Calculated properties

compound	space group	case	theory	V/N [Å³ per atom]	experiment
TiWCu₂	P4mm	-	GGA-PBEsol	13.7	-
TaCr₄CN₄	P3m1	-	GGA-PBE	8.8	-
Na₄MnN₂S	P4/mmm	-	GGA-PBEsol	15.1	-
Zr2CS MAX phase	P63/mmc	-	GGA-PBEsol	15.1	volume 15.12 Å³/atom (diffraction)
CrVS₄	P6̄m2	-1.5% biaxial strain in the (0001) plane	PBE+D3(BJ)	15.6	-
NbNiSi4	F222	at 8 GPa	optB88-vdW	13.5	-
InGa₂P₃	Cm	-	GFN1-xTB (tight binding)	23.5	-
CoPd	R3̄m	+0.75% biaxial strain in the (10-10) plane	EAM (force field)	13.3	-